1. LaRu2FeO6 in R3: PET-OMat-S (machine-learned potential) (remark: without LO-TO splitting) highest-frequency Γ mode without LO–TO splitting 564 cm^-1
2. Cr2PAs in No. 187: DFT (PBE) net magnetic moment μ 1.1 μ_B/atom
3. Sn2ScIn in Fm-3m: PET-OMAD-S (machine-learned potential) average volume per atom 25 A^3/atom
4. Ba2SnTiO6 in No. 123, (110) biaxial strain, ε = -0.5%: DFT (PBE) (remark: doubtful) hole eff. mass (directional harmonic avg.) 1.154 mₑ
5. calcium chloride in No. 225, (001) biaxial strain, ε = +1%: GW (G0W0 from PBE) calculated electronic band gap 7.7 eV; vs measured: unstrained CaCl2 (Pnnm): band gap = 10.5 eV (single crystal, XPS and quantum yield)
6. lithium bismuthate in No. 167: DFT (PBE) stiffness matrix element C33 155.7 GPa, stiffness matrix element C44 75.37 GPa
7. SnSi5C6 in No. 156, uniaxial strain ∥ [11-20]: -3%: GFN1-xTB (tight binding) hole eff. mass (directional harmonic avg.) 1.160 mₑ, E_strain 11.86 meV atom⁻¹, σ (uniaxial, tension positive) -11.04 GPa
8. GaAlO3 in No. 160, -3% axial strain along [1-100] at fixed cross-section: PBE+D3(BJ) E_strain 9.243 meV atom⁻¹, σ (uniaxial, tension positive) -9.462 GPa
9. CsScMn2F10 in No. 51: r2SCAN meta-GGA largest local spin magnetic moment μ_spin 3.880 μ_B
10. Hg6SSe2Te3 in P3m1, on the lattice of Cd6SSe2Te3: PBE0 (remark: doubtful: the k-mesh, or the interpolation on it, may be too coarse) calculated electronic band gap 0.5 eV
11. delta1-molybdenum mononitride, uniaxial strain ∥ [1-100]: -1%: DFT (PBEsol) average volume per atom 10 A^3/atom; vs measured: unstrained MoN (P63mc): volume = 10.01 Å³/atom (diffraction)
12. beta-Pb3P2O8 in No. 166, (11-20) biaxial strain, ε = +1%: HSE06@PBE calculated electronic band gap 4.5 eV
13. α-BeCl2 in Ibam, -1% biaxial strain in the (100) plane: GW (G0W0 from PBE) calculated electronic band gap 9.3 eV
14. FeNi2Ge in No. 123, (001) biaxial strain, ε = -2%: r2SCAN meta-GGA (remark: not the ground state) net magnetic moment μ 0.8 μ_B/atom
15. Hf2V2Si3Ge in No. 6: DFT (PBEsol) density of states N(E) averaged over approximately EF ± 0.2 eV 0.556 states/eV per atom
16. antifluorite potassium telluride, (110) biaxial strain, ε = -0.5%: PBE0@PBE calculated Eg^dir 3.588 eV